Calculated properties

When unstrained C14H24N2NiO15P4 (C2/c) is measured, the volume is 9.56 Å³/atom (293 K, diffraction). r2SCAN+rVV10 gives C14H24N2NiO15P4 (C2/c) (-1% (001) biaxial strain) a V/N of 9.1 Å³/atom. Measurements on SiC (24-layer polytype, R3m) find a volume of 10.37 Å³/atom (diffraction). MEAM (force field) predicts that silicon carbide (SiC) (P-4m2) has a V/N of 10.4 Å³/atom. DFT-PBEsol predicts that CoRu2Ni3GeSi5 (P4mm) has a V/N of 12.1 Å³/atom. DFT-PBEsol gives FeNi4Cd3 (P4/mmm) a V/N of 13.7 Å³/atom. DFT (r2SCAN) gives V4CrS4 (I4/m) a V/N of 13.8 Å³/atom. DFT (r2SCAN) predicts that Pt8Sn (I4/mmm) has a V/N of 15.7 Å³/atom. MACE-MPA-0 (machine-learned potential) predicts that NiPd5 (C2/m) has a V/N of 14.8 Å³/atom. rev-vdW-DF2 gives TiPtTe4 (P2/m) (external pressure of 0.5 GPa) a V/N of 26.3 Å³/atom.